[DFT (r2SCAN)] Sn2SiGe3 (space group P3m1), (11-20) facet, 6.3 Å layer with hydrogen surface passivation: ionization potential = 4.80 eV
[DFT (PBE)] Cd2AsBr (space group P3m1), (11-20) facet, thickness t = 9.0 Å: ionization potential = 5.14 eV
[HSE06@PBE] HfSiC2 (space group P63mc), (11-20) facet, thickness t = 6.7 Å: ionization potential = 4.22 eV
[DFT (PBEsol)] B1 LiCl, (001) facet, thickness t = 10.2 Å: ionization potential = 7.06 eV
[DFT (PBEsol)] GaIn2P3 (space group I-4m2), (100) facet, thickness t = 4.0 Å: ionization potential = 5.34 eV
[PBE+D3(BJ)] CNH6F (space group R3m), sheet, 1 layer (remark: doubtful): ionization potential = 7.84 eV
[DFT (PBE)] Al4InP3As2 (space group R3m), (11-20) facet, thickness t = 6.0 Å: ionization potential = 5.45 eV
[rev-vdW-DF2] WO2F2 (space group Cmcm), isolated sheet, 3-layer: ionization potential = 8.97 eV
[hybrid DFT (HSE06)] BiScSSeTe, isolated sheet (remark: doubtful): ionization potential = 5.90 eV
[DFT (PBEsol)] stishovite (SiO2) (space group P42/mnm), (100) facet, thickness t = 18.9 Å: ionization potential = 8.51 eV [measured: SiO2 (amorphous): ionisation energy 9.4 eV]
[HSE06@PBE] Zn2BeS3 (space group P3m1), (11-20) facet, thickness t = 7.3 Å: ionization potential = 7.00 eV
[DFT (PBE)] SnPbSe2 (space group R-3m), (11-20) facet, thickness t = 8.7 Å: ionization potential = 4.56 eV
[DFT (PBE)] In3PAs2 (space group P3m1), (11-20) surface, 4.3 Å film: ionization potential = 5.12 eV
[DFT (PBE)] ordered Sn0.5Si0.5O2 (space group I41/amd), (110) facet, thickness t = 7.0 Å: ionization potential = 7.86 eV
[DFT (LDA)] Ti3HfN4Cl4 (space group Cmm2), isolated sheet, 2-layer (remark: doubtful): ionization potential = 6.59 eV
[DFT (PBE)] CdPbTe2 (space group R-3m), (10-10) facet, thickness t = 5.2 Å: ionization potential = 4.64 eV
[DFT (LDA)] Janus SnSSe, isolated sheet, 1L (remark: doubtful): ionization potential = 6.16 eV
[HSE06@PBE] GaInPAs (space group R3m), (11-20) facet, thickness t = 12.4 Å: ionization potential = 5.43 eV
[MS2] CdSbS2Cl (space group Pnma), (001) surface, 12.8 Å film: ionization potential = 5.62 eV
[rev-vdW-DF2] ordered GeS0.5Se0.5 (space group P21/m), isolated sheet, 1L: ionization potential = 4.80 eV [measured: GeS0.5Se0.5 (alloy, Pnma): ionisation energy 5.6 eV (XPS)]
[HSE06@PBE] AgBP2S6 (space group C2), isolated sheet, 3-layer: ionization potential = 6.41 eV
[LAK] MoS2, isolated sheet: ionization potential = 6.17 eV
[PW91] cubic GaSb, (110) facet, thickness t = 17.6 Å: ionization potential = 4.37 eV [measured: ionisation energy 4.76 eV (single crystal, (110) face, photoelectric threshold)]
[DFT (PBE)] CuLiS (space group P63/mmc), (11-20) facet, thickness t = 9.7 Å: ionization potential = 5.50 eV